DFT results

According to r2SCAN meta-GGA, GaSiO3 (P1) has a computed band gap E_g of 4.4 eV.
At the HSE06 hybrid DFT level, Sr3FeO6 (P2_1/c) shows a computed band gap E_g of 0.5 eV.
According to r2SCAN+U, Ti2SnO6 (P-31m) has a computed band gap E_g of 2.5 eV.
At the r2SCANh level, ordered ZnSe0.2S0.8 (I-4m2) shows a computed band gap E_g of 3.1 eV.
At the HSE06 hybrid DFT level, SiAs4Se8 (F-43m) shows a computed band gap E_g of 1.0 eV.
According to r2SCAN+U, potassium dimolybdate (K2Mo2O7) (P-1) has a computed band gap E_g of 3.9 eV.
In experiments on AlPO4 (phase not stated), the optical gap is 8.1 eV. At the HSE06 hybrid DFT level, berlinite (aluminum phosphate) (P3_121) shows a computed band gap E_g of 7.7 eV.
According to r2SCAN meta-GGA, Nb4Mo3Ru (Pmmm) has a computed band gap E_g of 0.0 eV.
According to r2SCAN+rVV10, AgAlSnTe4 (I-4) has a computed band gap E_g of 0.8 eV.
At the HSE06 with spin-orbit coupling level, ZrTaSb (I4/mmm) shows a computed band gap E_g of 0.0 eV.
At the HSE06 hybrid DFT level, Ca3MgO4 (Cmmm) shows a computed band gap E_g of 5.6 eV.
In the lab, Sr2YTaO6 (P21/c) shows a band gap of 4.7 eV (powder, diffuse reflectance). At the r2SCAN meta-GGA level, strontium yttrium tantalate (Sr2YTaO6) (I4/m) shows a computed band gap E_g of 4.4 eV.